Computed values

Within DFT (PBEsol), LiPd2Cu9 [P-3m1, #164] is found to have a computed E_gap of 0.00 eV.
Within HISS, MgHf2In [C2/m, #12] is found to have a computed E_gap of 0.00 eV.
CsAuSe3 [C2/c] (+3.6% shear strain between [001] and [010]) was studied in HSE06 hybrid DFT, where its computed E_gap equals 1.51 eV.
Measurements on Mn2AlB2 (Cmmm) find a band gap of 0 eV (metallic, no gap). Mn2AlB2 MAB phase was studied in HSE06 hybrid DFT, where its computed E_gap equals 0.00 eV.
Pd2Cl5F3 [Cm, #8] (-2.4% biaxial strain in the (001) plane) was studied in WC, where its computed E_gap equals 0.00 eV.
Within r²SCAN+D4+SOC, Be3Cd3SeTe5 [P3m1] is found to have a computed E_gap of 0.97 eV.
Within GW (G0W0@HSE06), ordered Sn0.5Ge0.5O2 [Cmmm, #65] (+1.5% biaxial strain in the (001) plane) is found to have a computed E_gap of 3.47 eV.
LaTi2AlC [P4/mmm, #123] was studied in r²SCAN+SOC, where its computed E_gap equals 0.00 eV.
As measured, Cu3V2O8 (P-1) has a band gap of 2.18 eV (powder, diffuse reflectance). Cu3V2O8 [P-1, #2] was studied in HISS, where its computed E_gap equals 3.81 eV.
As measured, ZrO2 (P21/c) at ambient pressure has a band gap of 5.5 eV. Within DD-RSH-CAM, anatase-type ZrO2 [I41/amd] (at 12 GPa) is found to have a computed E_gap of 7.02 eV.
Y10CuAu [I4/mmm, #139] (on the lattice of La10CuAu) was studied in HSE06 hybrid DFT, where its computed E_gap equals 0.00 eV.
InAl2NAs2 [Imm2] (-2.25% biaxial strain in the (100) plane, other dimensions held) was studied in HSE06 hybrid DFT, where its computed E_gap equals 1.05 eV.
Within GW (G0W0@r²SCAN), CsRbGeBr4 [I4mm, #107] (+2% biaxial strain in the (110) plane, other dimensions held) is found to have a computed E_gap of 2.39 eV.
ordered ZnS0.125Se0.875 [P3m1, #156] was studied in CAM-B3LYP, where its computed E_gap equals 5.04 eV.
ScSeF [C2/m, #12] (+2.25% biaxial strain in the (001) plane, other dimensions held) was studied in GW (G0W0@r²SCAN), where its computed E_gap equals 3.37 eV.
Within HSE06 hybrid DFT, ordered YSc0.5In0.5N2 [Cmmm, #65] (at 2 GPa) is found to have a computed E_gap of 1.90 eV.